Calculated properties

ZrSi2O6 (space group No. 21) by LDA => electron band mass 0.60 m_e
ThSi (space group No. 194) by PBEsol => cell length a 5.028 Å, lattice constant c 5.946 Å, calculated density 6.636 g/cm³, mean NN distance 2.903 Å, shortest Th–neighbor distance in the first coordination shell 2.903 Å, distance from Th to its farthest first-shell neighbor 2.973 Å [lab value: ThSi (Pnma): density 8.962 g/cm³ (X-ray)]
CdHgSTe (space group R3m) by PBE (remark: without LO-TO splitting) => maximum zone-center phonon frequency (no LO-TO splitting) 241 1/cm
1T-MoS2 by HSE06 => theoretical VBM–CBM gap 0.00 eV
HfZr3O8 (space group P-4m2), -1.5% biaxial strain in the (001) plane by PET-OMat-S (machine-learned potential) => E(ε) − E(0) 8.933 meV atom⁻¹, average in-plane stress (tensile positive) -8.454 GPa
Al3P2As (space group No. 156) by HSEsol => theoretical VBM–CBM gap 1.95 eV
Ga5Al3S8 (space group No. 156) by LDA => V/N 20.8 Å^3/atom
InGaAl2O6 (space group No. 8) by HSE06 => theoretical lowest direct bandgap 4.807 eV
LiMg2Pt (space group No. 225), biaxially strained by +2% in the (111) plane, cell otherwise fixed by PET-OMAD-S (machine-learned potential) (remark: without LO-TO splitting) => maximum zone-center phonon frequency (no LO-TO splitting) 358 1/cm
MoWO6 (space group No. 99) by HSE06@PBE => theoretical lowest direct bandgap 1.804 eV
ReO3 (space group No. 182) by PBEsol => V/N 11.3 Å^3/atom [lab value: ReO3 (Pm-3m): volume 13.02 Å³/atom (diffraction)]
Ga4PAs3 (space group No. 38), biaxially strained by +3% in the (001) plane, cell otherwise fixed by r2SCAN+rVV10 => theoretical lowest direct bandgap 0.729 eV [lab value: Ga4PAs3 (alloy, F-43m): band gap 1.72 eV (film, photoluminescence)]
Ag3PS4 (space group No. 121) by BLYP+D3(BJ) (remark: doubtful) => direction-averaged hole mass mh (harmonic mean) 0.771 m_e
Cd2SSe (space group No. 160) by r2SCAN => lowest Γ-point phonon frequency excluding acoustic modes (imaginary reported as negative) 37.35 1/cm
Ag5CuSn2 (space group Pmm2), -0.5% uniaxial strain along [010] by PET-OMAD-S (machine-learned potential) => V/N 17.4 Å^3/atom
YSc2InN4 (space group No. 139) by PBEsol (remark: without LO-TO splitting) => maximum zone-center phonon frequency (no LO-TO splitting) 538 1/cm
3R-CuAlO2 by PBE => cell length a 2.882 Å, lattice constant c 17.09 Å, calculated density 4.964 g/cm³, mean NN distance 1.891 Å [lab value: a = 2.863, c = 16.979 Å (diffraction), density 5.104 g/cm³ (rhombohedral, X-ray)]
InGaTe2 (space group No. 187) by SevenNet-0+D3(BJ) (machine-learned potential) => lowest Γ-point phonon frequency excluding acoustic modes (imaginary reported as negative) 12.31 1/cm
2H-PbI2 (space group P-3m1), -2.25% biaxial strain in the (0001) plane by PBE0 => theoretical lowest direct bandgap 3.532 eV [lab value: unstrained PbI2 (hexagonal, P-3m1): band gap 2.3 eV (300 K, direct)]
PdTe2, sheet, +2% biaxial strain in its plane by PBEsol (remark: doubtful) => electron band mass 0.53 m_e
Pb3GeSn2 (space group No. 8) by MACE-MPA-0 (machine-learned potential) => E_form 0.18 eV per atom
HfTi2V2N5 (space group R-3m), +0.8% uniaxial strain along [0001] by PBEsol => V/N 9.4 Å^3/atom
CuIn2Sn2 (space group C2/c) by PBE (remark: doubtful: it includes the strain energy of another functional's geometry) => E_form 0.03 eV per atom
ZrWN2O2 (space group No. 8) by PBE => d_avg (N site to first-shell neighbours) 2.082 Å
PbZnS2 (space group No. 187) by rev-vdW-DF2 => direction-averaged hole mass mh (harmonic mean) 1.330 m_e
Cs2Pb2I3Br3 (space group No. 25) by HSE06@PBE => theoretical VBM–CBM gap 1.90 eV [lab value: Cs2Pb2I3Br3 (alloy, Pnma): band gap 2.17 eV (film, 295 K, optical absorption)]
Zn2Hg2SeTe3 (space group Pm) by Stillinger-Weber (force field) => bulk modulus B0 52 GPa
MgHgSe2 (space group No. 6), ε_biax = +1% in the (001) plane by PBEsol => cell length a 6.057 Å, cell length b 4.342 Å, lattice constant c 12.68 Å, calculated density 5.720 g/cm³, mean NN distance 2.600 Å, shortest Mg–neighbor distance in the first coordination shell 2.575 Å
Se (space group No. 55) by PBEsol (remark: doubtful: it includes the strain energy of another functional's geometry) => energy difference ΔE with respect to the P3121 phase 93.78 meV atom⁻¹
Cs2BiSbTe4 (space group No. 12) by PET-MAD-S 1.6 (machine-learned potential) => Hill shear modulus 12.59 GPa, Hill Young's modulus EH 32.29 GPa, Hill-averaged Poisson ratio 0.282, longitudinal wave speed cL in a polycrystal 2.712 km s⁻¹, transverse acoustic velocity vT in polycrystalline form 1.495 km s⁻¹, ΘD (elastic) 144.1 K
Rb4ZrPtBr12 (space group No. 164) by PBE => electron band mass 1.05 m_e
ε-Ag3Sn (space group Pmmn), +2.25% uniaxial strain along [100] by PBE => distance from Ag to its farthest first-shell neighbor 3.068 Å, ⟨ε⊥⟩ -0.741 %